Computed values

Compound, Symmetry, Functional, Remark, Result, observed
CuSiO3·H2O, R-3, LDA, in its own antiferromagnetic order, total magnetic moment per atom 0.00 μB/atom, -
pyrochlore Y2Ti2O7, -, vdW-DF2, -, lattice parameter a 10.303 Å, "a = 10.099 Å (293 K, diffraction)"